Simulation summary

Ge3 Y1 [Cmcm], (001) surface, d_slab = 9.7 Å | r2SCAN | average nearest-neighbor distance ⟨dNN⟩: 2.600 Å | separation of the film's two opposite outermost atomic planes: 8.119 Å | minimum distance between any two atoms: 2.451 Å
rhombohedral elemental antimony, neutral interstitial N, 32 atoms per supercell | PBE+D4 | D(E) averaged from about 0.4 eV below to about 0.4 eV above EF: 0.263 states/eV per atom
TiS2 [P-3m1], sheet, 5 layers | PBE+D3(BJ) | D(E) averaged from about 0.2 eV below to about 0.2 eV above EF: 0.167 states/eV per atom
HfNbO4 [P-4m2], In substituting for Hf, 1 in 4 | PBE | D(E) averaged from about 0.4 eV below to about 0.4 eV above EF: 0.373 states/eV per atom
In2AlSb3 [P3m1], neutral In vacancy (site 1 of 2), 24-atom cell, from the pure elements | PBE (remark: doubtful: it includes the strain energy of another functional's geometry) | energy of formation: 1.3 eV
Mo1 Si4 W1 [C2/m] | MACE-MPA-0 (machine-learned potential) | cell volume per atom: 14 A^3/atom
dialuminum triselenide (Al₂Se₃) [Cc], (010) surface, d_slab = 10.0 Å | LDA (remark: doubtful: it includes the strain energy of another functional's geometry) | surface energy: 0.5 J/m^2
tungsten diarsenide (WAs₂) [C2/m], neutral vacant W site, 36 atoms per supercell | r2SCAN | D(E) averaged from about 0.4 eV below to about 0.4 eV above EF: 0.371 states/eV per atom
Pd1 Se1 Te1 [Pca2₁] | PBE | cell volume per atom: 23 A^3/atom
N-phase sodium metaniobate, (11-20) surface, d_slab = 10.8 Å | LDA | valence band maximum below the vacuum level: 6.9 eV
Al1 B1 N1 P1 [R3m], (11-20) surface, d_slab = 4.7 Å | PET-MAD-S 1.6 (machine-learned potential) | surface energy: 1.6 J/m^2
CdBiO2Cl [P21/m], sheet, 2 layers | HSE06@PBE | theoretical lowest direct band-gap energy E_dir: 4.108 eV
Se2 Sn1 Zn1 [R3m], 2D sheet, 2-layer | HSE03 (remark: doubtful) | electron affinity χ: 5.8 eV
O4 Si1 Sn1 [Cmmm], O-site F (3-fold site), 1/16 substitution | PBEsol | length of lattice vector a: 6.461 Å | lattice parameter b: 6.479 Å | lattice constant c: 2.937 Å | d_avg (doped site to nearest atom): 1.739 Å | relative change in volume per atom: 3.107 %
2H-WTe2 [P63/mmc], sheet, 4 layers | HSE06@PBE | theoretical energy band gap: 1.3 eV [measured: WTe2 (1T' monolayer, Pmn21): band gap = 0.06 eV (monolayer, film, ARPES)]
titanium(III) nitride (TiN), Ti-site Nb, 6.25% Nb doping | r2SCAN | D(E) averaged from about 0.4 eV below to about 0.4 eV above EF: 0.399 states/eV per atom